compound & symmetry & case & lab value & functional & mean atomic volume [A^3/atom] \\
\hline
SiGe & P63mc & - & - & LDA & 20.6 \\
Ga2AlB2P5 & R3m & - & - & vdW-DF-cx & 17.1 \\
VMo2CrO6 & R3, #146 & at 2 gigapascals & - & r2SCAN+rVV10 & 9.6 \\
SrZnSi2N4 & I-4, #82 & - & - & MS1 & 11.9 \\
ordered Mg0.25Cd0.25Zn0.5O & P-42m, #111 & - & - & PBEsol & 12.8 \\
YZr5Al4 & P4/mmm, #123 & - & - & HSE06 & 20.7 \\
TiNb2Mo3 & Cmm2, #35 & (100) in-plane biaxial strain of +2.4% & - & HSE06 & 16.8 \\
La3Y2LuSb3Bi3 & Cm, #8 & - & - & PET-OMAD-S (machine-learned potential) & 32.0 \\
TiTa2W3 & P2/m, #10 & - & - & BEEF-vdW & 16.8 \\
Ga2SnS & I-42d, #122 & - & - & HSEsol+SOC & 24.3 \\
Cu2HgPbS4 & I-42m, #121 & - & - & r2SCAN+rVV10 & 21.9 \\
ordered In0.5Ga0.5P & P3m1, #156 & - & - & PBEsol & 22.6 \\
Cu2CdIn2Se3S2 & Cm, #8 & - & - & HSE06 & 24.3 \\
Ta2Pd & P4/nmm, #129 & at 2 gigapascals & - & r2SCAN & 16.8 \\
Ni2AgZn & Fm-3m, #225 & at 16 gigapascals & - & HSE06 & 11.8 \\
In2BNAs2 & Cm, #8 & - & - & r2SCAN+SOC & 18.6 \\
wurtzite cadmium selenide & - & - & volume = 28.05 Å³/atom (diffraction) & r2SCAN & 28.9 \\
Mg2Cu3S4Te & R3m, #160 & under uniaxial strain of -3% in the [0001] direction & - & PBEsol & 20.2 \\
ordered Mg0.4Cd0.4Hg0.2Te & R3m, #160 & - & - & HSEsol+SOC & 33.5 \\
SrAg2GaSi & I4mm, #107 & - & - & HISS & 21.2 \\
L21 TaFe2Ga & - & - & - & MS2 & 12.4 \\
MgCd2SeTe2 & Cm, #8 & at 8 gigapascals & - & PBEsol & 27.6 \\
TaSiCSn & R3m & - & - & r2SCAN & 17.3 \\
Cu2HgSnSSe3 & Cm & - & - & PET-MAD-S 1.6 (machine-learned potential) & 23.8 \\
PtIrCu2 & Fm-3m & - & - & r2SCAN & 13.2 \\
ScAl3 (scandium trialuminide) & R-3m, #166 & - & - & CHGNet 0.3.0 (machine-learned potential) & 17.4 \\
In2GaP3 & I-4m2, #119 & - & - & r2SCAN & 23.8 \\
AlInGa4P4Sb2 & P1, #1 & - & - & r2SCAN & 23.8 \\
BaInGa3 & I-4m2, #119 & (001) in-plane biaxial strain of +3% & - & PBEsol & 24.3 \\
SnGeSTe & Pm & -1% biaxial strain in the (100) plane & - & rev-vdW-DF2 & 28.8 \\
Rb2GeF4Br2 & I4/mmm & +2.25% biaxial strain in the (100) plane & - & PET-MAD-S 1.6+D3(BJ) (machine-learned potential) & 25.1 \\
Pb2SnS2Te & P-3m1, #164 & - & - & r2SCAN-L & 28.6 \\